Formula & Symmetry & Case & Functional & Remark & Result & experimental value \\
\hline
α-quartz SiO$_{2}$ & - & (0001) face, thickness t = 12.7 Å & PBEsol+D3 & doubtful: it includes the strain energy of another functional's geometry & surface energy 2.55 J/m2 & SiO2 (quartz, P3121): mean surface energy 0.78 J/m² (powder) \\
Cr3P & I-4 & - & r²SCAN & doubtful & density of states within about 0.4 eV of the Fermi level 0.886 states/eV per atom & - \\
β-TaNO & - & - & GGA-PBE & - & volume 10.9 Å³/atom & volume 10.66 Å³/atom (diffraction) \\
Ni$_{2}$B & I4/mcm & (101) face, thickness t = 6.4 Å & PET-OMat-S (machine-learned potential) & - & surface energy 2.28 J/m2 & - \\
ZnIn$_{2}$ & I4/mcm & - & GGA-PBEsol & - & lattice constant a 7.017 Å; lattice constant c 5.272 Å; density 7.550 g/cm³; mean distance to the nearest neighbour 2.852 Å; shortest distance between two atoms 2.636 Å & - \\
TaMoO4 & Pm & sheet, 2 layers & rSCAN & - & work function 7.56 eV & - \\
MnZn & Pm$\bar{3}$m & - & LDA (VWN) & - & density of states within about 0.2 eV of the Fermi level 0.605 states/eV per atom; mean Fermi velocity 2.773 10⁵ m/s; spin polarisation near the Fermi level -63.25 %; largest spin moment on one atom 2.690 μB & Mn0.50Zn0.50 (alloy, β1, CsCl type, Pm-3m): ordered moment 3.4 μB (for Mn, canted, total Mn moment, neutron diffraction) \\
GaBP$_{2}$ & P3m1 & (11$\bar{2}$0) face, thickness t = 7.0 Å & HSE & - & calculated band gap 1.63 eV & - \\
vacancy-ordered double perovskite Rb$_{2}$SnBr$_{6}$ & - & (111) face, thickness t = 12.3 Å & rSCAN & - & electron affinity 4.83 eV & - \\
MgSnAs2 & R3m & (11-20) surface, 4.3 Å film & BLYP & - & ionization potential 5.14 eV & - \\
FeAs$_{2}$ & Pnnm & Fe-site Ir, 1-in-8 replacement & DFT-LDA & doubtful: the moment doesn't fit the electron count, so bands are partly filled on this k-mesh & net spin moment of the cell 0.810 μB; largest spin moment on one atom 0.327 μB & - \\
TiSe & P6$_{3}$/mmc & neutral B in an interstitial position, periodic cell with 36 atoms & GGA-PBEsol & - & largest shift of a host atom 0.195 Å & - \\
Ni2Al5 & R-3m & (11-20) surface, 4.2 Å film & revPBE & doubtful & density of states within about 0.2 eV of the Fermi level 0.639 states/eV per atom & - \\
Sn$_{2}$Ge$_{2}$AsS$_{2}$Cl & Pm & - & PET-MAD-S 1.6 (machine-learned potential) & doubtful: it includes the strain energy of another functional's geometry & formation energy -0.29 eV/atom & - \\
CrMnTe$_{2}$ & P$\bar{3}$m1 & (10$\bar{1}$0) face, thickness t = 3.5 Å & GGA-PBEsol & - & mean distance to the nearest neighbour 2.745 Å; distance between the film's outermost nuclei 2.251 Å; shortest distance between two atoms 2.742 Å & - \\
Hf$_{2}$GeSiO$_{8}$ & I$\bar{4}$ & - & SevenNet-l3i5 (machine-learned potential) & - & formation energy -2.85 eV/atom & - \\
SnSiO$_{4}$ & Cmmm & (010) face, thickness t = 6.4 Å & PW91 & - & ionization potential 7.52 eV & - \\
Sc$_{4}$AlN$_{5}$ & C2/m & (100) face, thickness t = 9.0 Å & GGA-PBEsol & - & mean distance to the nearest neighbour 2.038 Å; distance between the film's outermost nuclei 7.695 Å; shortest distance between two atoms 1.877 Å & - \\
rock-salt CsF & Fm-3m & neutral Cs vacancy, 32-atom cell & GGA-PBE & - & net spin moment of the cell 1 μB; largest spin moment on one atom 0.081 μB & - \\
AgAl & I4$_{1}$/amd & (001) face, thickness t = 8.4 Å & EAM (force field) & - & surface energy 0.99 J/m2 & - \\
Al4P3As & Pm & neutral P vacancy (site 1 of 3), 32-atom cell, from the pure elements & revTPSS & doubtful: it includes the strain energy of another functional's geometry & formation energy 4.45 eV & - \\
GaAs & P3m1 & neutral Cu in an interstitial position, Ga-rich case, periodic cell with 36 atoms & GGA-PBE & doubtful & formation energy 1.57 eV & - \\
HfZr$_{3}$C$_{4}$ & P4/mmm & neutral C vacancy (next to 6 Zr), vs. pure elements, 32 atoms/cell & GGA-PBEsol & - & formation energy 1.25 eV & - \\
GaAl$_{3}$O$_{6}$ & R$\bar{3}$ & (11$\bar{2}$0) face, thickness t = 9.8 Å & r2SCAN+D3(BJ) & - & ionization potential 8.00 eV & - \\
Al$_{2}$TeSe & R3m & neutral Se vacancy, periodic cell with 28 atoms & PBE+D3(BJ) & - & mean outward shift of the defect site's first shell of neighbours -0.304 Å; largest shift of a host atom 0.342 Å & - \\
Al3GaP4 & P-43m & - & rSCAN & - & hole mass (harmonic mean over directions) 0.329 m_e & - \\
alpha-MoTe$_{2}$ & - & isolated sheet, 3 ML & GGA-PBEsol & - & electron effective mass 0.53 m_e & - \\
Si2CO6 & C222 & - & r²SCAN & doubtful & hole mass (harmonic mean over directions) 2.442 m_e & - \\
InAlN2 & R3m & neutral N vacancy (next to 3 Al and 1 In), 28-atom cell & GGA-PBE & doubtful & net spin moment of the cell 0.397 μB; largest spin moment on one atom 0.012 μB & - \\
GaAl$_{2}$N$_{3}$ & Cm & Ga-site Zn (site 1 of 2), 1-in-6 replacement & GGA-PBEsol & doubtful: the moment doesn't fit the electron count, so bands are partly filled on this k-mesh & net spin moment of the cell 0.554 μB; largest spin moment on one atom 0.074 μB & - \\
BiSbSeTe$_{2}$ & P2/m & - & r2SCAN+D3(BJ) & - & electron effective mass 0.10 m_e & - \\
SbTaSe$_{4}$ & Cm & isolated sheet, 2 ML & DFT-LDA & - & density of states within about 0.2 eV of the Fermi level 0.307 states/eV per atom & - \\